Computed values

| compound | space group | system | experimental value | theory | result |
|---|---|---|---|---|---|
| trigonal AlBN2 | P3m1 | - | - | GGA-PBE | elastic constant C33 656.2 GPa; elastic constant C44 116.0 GPa; isotropic Poisson ratio (VRH) 0.255; empirically estimated Vickers hardness 21.56 GPa; aggregate compressional wave velocity VP 11.50 km/s; shear sound speed (polycrystalline) 6.594 km/s |
| CdI2-type zirconium(IV) selenide | - | at the lattice parameters of SnSe2 | - | PBE+D3(BJ) | elastic constant C33 39.82 GPa; elastic constant C44 13.62 GPa; isotropic Poisson ratio (VRH) 0.183 |
| CuAu-ordered Ga2PAs | - | - | - | LDA | elastic constant C33 126.2 GPa; elastic constant C44 62.32 GPa; isotropic Poisson ratio (VRH) 0.241; empirically estimated Vickers hardness 7.489 GPa; aggregate compressional wave velocity VP 5.496 km/s; shear sound speed (polycrystalline) 3.208 km/s |
| tetragonal Be3CdO4 (beryllium cadmium oxide) | I-42m | at the lattice parameters of Be3ZnO4 | - | GGA-PBE | elastic constant C33 281.7 GPa; elastic constant C44 97.05 GPa; isotropic Poisson ratio (VRH) 0.349; aggregate compressional wave velocity VP 8.222 km/s; shear sound speed (polycrystalline) 3.960 km/s; ΘD (elastic) 658.7 K |
| hexagonal TiNb3C2N2 | P-6m2 | - | - | r²SCAN | elastic constant C33 631.0 GPa; elastic constant C44 62.18 GPa |
| trigonal Cu2InAlS4 (copper indium aluminum sulfide) | P-3m1 | - | - | GGA-PBEsol | elastic constant C33 268.2 GPa; elastic constant C44 3.45 GPa; isotropic Poisson ratio (VRH) 0.391 |
| hexagonal tantalum mononitride (TaN) | P-6m2 | at the lattice parameters of WN | - | GGA-PBE | elastic constant C33 902.7 GPa; elastic constant C44 272.9 GPa |
| tetragonal Li3Ag intermetallic | I4/mmm | - | - | GGA-PBE | elastic constant C33 28.77 GPa; elastic constant C44 21.96 GPa; isotropic Poisson ratio (VRH) 0.325; aggregate compressional wave velocity VP 3.558 km/s; shear sound speed (polycrystalline) 1.814 km/s; ΘD (elastic) 235.1 K |
| trigonal Ge5Si7 | P3m1 | - | - | GFN1-xTB (tight binding) | elastic constant C33 155.7 GPa; elastic constant C44 30.23 GPa |
| wurtzite cadmium(II) selenide | P6_3mc | - | C33 = 83.6 GPa (single crystal, 298 K), C44 = 13.15 GPa (single crystal, 300 K), Poisson's ratio = 0.37, longitudinal speed of sound = 3.86 km/s (300 K), transverse speed of sound = 1.59 km/s, Debye temperature = 180 K | MS2 | elastic constant C33 80.56 GPa; elastic constant C44 12.51 GPa; isotropic Poisson ratio (VRH) 0.371; aggregate compressional wave velocity VP 3.561 km/s; shear sound speed (polycrystalline) 1.612 km/s; ΘD (elastic) 177.1 K |
| rhombohedral NaCu3OS | R3m | - | - | GGA-PBE | elastic constant C33 45.29 GPa; elastic constant C44 5.13 GPa; isotropic Poisson ratio (VRH) 0.438; aggregate compressional wave velocity VP 3.317 km/s; shear sound speed (polycrystalline) 1.102 km/s; ΘD (elastic) 140.0 K |
| trigonal magnesium orthogermanate (Mg2GeO4) | P-3m1 | - | Mg2GeO4 (olivine structure, Pnma): longitudinal speed of sound = 7.31 km/s (polycrystal, bulk density 4.038 g/cm3), transverse speed of sound = 4.22 km/s (polycrystal, bulk density 3.97 g/cm3) | GGA-PBE | elastic constant C33 309.9 GPa; elastic constant C44 60.51 GPa; isotropic Poisson ratio (VRH) 0.267; aggregate compressional wave velocity VP 6.936 km/s; shear sound speed (polycrystalline) 3.910 km/s; ΘD (elastic) 575.9 K |
| tetragonal Rb2Na2PBr | P4mm | - | - | GGA-PBE | elastic constant C33 19.38 GPa; elastic constant C44 5.79 GPa; isotropic Poisson ratio (VRH) 0.284; aggregate compressional wave velocity VP 3.001 km/s; shear sound speed (polycrystalline) 1.648 km/s; ΘD (elastic) 168.9 K |
| hexagonal diamond elemental silicon | P6_3/mmc | - | Si (Fd-3m): Poisson's ratio = 0.23 (polycrystal), longitudinal speed of sound = 9.04 km/s, transverse speed of sound = 5420 m/s, or 5.42 km/s (average value); Si (cubic, Fd-3m): Knoop hardness = 1150 kgf/mm² (298 K) | SCC-DFTB (tight binding) | elastic constant C33 210.0 GPa; elastic constant C44 53.33 GPa; isotropic Poisson ratio (VRH) 0.239; empirically estimated Vickers hardness 9.341 GPa; aggregate compressional wave velocity VP 8.877 km/s; shear sound speed (polycrystalline) 5.198 km/s |
| hexagonal zinc telluride | P6_3mc | - | - | GGA-PBEsol | elastic constant C33 101.8 GPa; elastic constant C44 19.69 GPa |
| trigonal YGaN2 (yttrium gallium nitride) | P3m1 | - | - | GGA-PBEsol | elastic constant C33 180.7 GPa; elastic constant C44 29.95 GPa; isotropic Poisson ratio (VRH) 0.368; aggregate compressional wave velocity VP 5.800 km/s; shear sound speed (polycrystalline) 2.652 km/s; ΘD (elastic) 364.1 K |